Calculated properties

crystal, symmetry, system, theory, remark, result, lab value
spinel titanium(IV) sulfide(001) surface, -, slab thickness = 9.6 Å, DFT (PBE), -, IP 5.94 eV, -
strontium pyrotantalate, Fd-3m, "neutral Sr vacancy (V_{Sr}), pure-element reservoirs, 44-atom supercell", DFT (PBE), -, formation enthalpy 7.84 eV, -
PdNiGaAs, Pmn21, "(010) surface, 11.3 Å film", DFT (PBEsol), -, surface energy σ 1.47 J/m^2, -
TiSi2O6, C222, "Sb atom occupying a Si lattice site (Sb_{Si}), 25% Sb substitution", DFT (PBE), doubtful, theoretical maximum bandgap in the neighbourhood of the Fermi energy 1.479 eV, -
HfSSe, P-6m2, -, r²SCAN+D3(BJ), "doubtful: the average over energy may be far from the value at the Fermi level itself, and can even change the other way", DOS within ~0.4 eV of E_F 0.117 states/eV per atom, -
cinnabar HgTe, P3121, "(10-10) surface, 6.8 Å film", DFT (PBE), -, surface energy σ 0.18 J/m^2, -
Ta6CN2, P312, "neutral C-on-N antisite (site 1 of 2), 27-atom cell, from the pure elements", DFT (PBE), doubtful: it includes the strain energy of another functional's geometry, formation enthalpy 1.06 eV, -
InH2F, P4/mmm, -, DFT (PBE), -, DOS within ~0.4 eV of E_F 0.053 states/eV per atom, -
Rh3Co2Al5(100) surface, C2/m, slab thickness = 18.0 Å, DFT (r2SCAN), -, work function φ 4.50 eV, -
TiMo2NbS8, P3m1, "Fe atom occupying a Mo lattice site (Fe_{Mo}) (site 2 of 2), 1/6 substitution", DFT-LDA, -, DOS within ~0.4 eV of E_F 0.433 states/eV per atom; degree of spin polarisation around E_F 13.18 %; total magnetization of the cell 1.472 Bohr magnetons; maximum local spin moment 1.051 Bohr magnetons, -
Cs2PtCl3F3, Fmm2, -, DFT (PBEsol), -, average electronic part of the relative permittivity 2.789; mean long-wavelength refractive index 1.670, -
BiSbTe3, P21/m, "nanosheet, 2L", PBE+D3(BJ), -, cleaving energy 0.46 J/m^2, -
BiSbSeS2, R3m, -, DFT-LDA, doubtful: it includes the strain energy of another functional's geometry, mixing energy relative to BiSbS3 and BiSbSe3 in the R3m structure -11.43 meV atom⁻¹, -
Ta2Mo2O11, R-3m, "sheet, 2 layers", PBE+D3(BJ), -, cleaving energy 0.48 J/m^2, -
ordered LiTa0.5Nb0.5O3, R3, -, DFT (PBEsol), -, mixing energy relative to LiNbO3 and LiTaO3 in the R3c structure 1.800 meV atom⁻¹, -
fully lithiated graphite (LiC6), -, "(10-10)-oriented surface, slab thickness = 14.9 Å", DFT (PBEsol), -, surface energy σ 4.12 J/m^2, -
lanthanum hexaboride, Pm-3m, "neutral B vacancy (V_{B}), 28-atom simulation cell, La-rich chemical potentials", DFT (PBEsol), -, formation enthalpy 2.90 eV, -
α-cristobalite SiO2, P41212, -, HSE06@PBE, -, theoretical maximum bandgap in the neighbourhood of the Fermi energy 7.324 eV; theoretical gap between the highest occupied and lowest unoccupied levels 7.324 eV, SiO2 (phase not stated): band gap 9.0 eV (indirect)
monoclinic AlGaO3, C2/m, -, DFT (PBE), doubtful: it includes the strain energy of another functional's geometry, formation energy -2.35 eV atom⁻¹, -
copper indium telluride(110) surface, I-42d, slab thickness = 8.9 Å, HSE03, -, theoretical E_gap 1.26 eV, bulk CuInTe2 (I-42d): band gap 0.96 eV
YbSi, Cmcm, "(001) surface, 11.5 Å film", DFT (PBEsol), -, surface energy σ 1.02 J/m^2, -
ordered Bi2Se0.5S2.5, P21/m, -, DFT (PBEsol), doubtful, directionally averaged hole effective mass (harmonic mean) 0.949 m0, -
Si5C(100) surface, I-4m2, "film thickness: 3.6 Å, termination: H", PBE+D3, -, IP 4.27 eV, -
SnSiO4, Pmn21, -, DFT (PBE), -, average volume per atom 10.2 A^3/atom, -